Simulation summary

Crystal, Symmetry, Theory, λ_ep, experiment
cubic PdTe2, "Pa-3, No. 205", linear response in r²SCAN, 0.83, "PdTe2 (P-3m1): electron–phonon coupling constant 0.572 (by McMillan's formula, McMillan equation)"
Ir4Si5, P21/m, linear response in r²SCAN, 0.31, -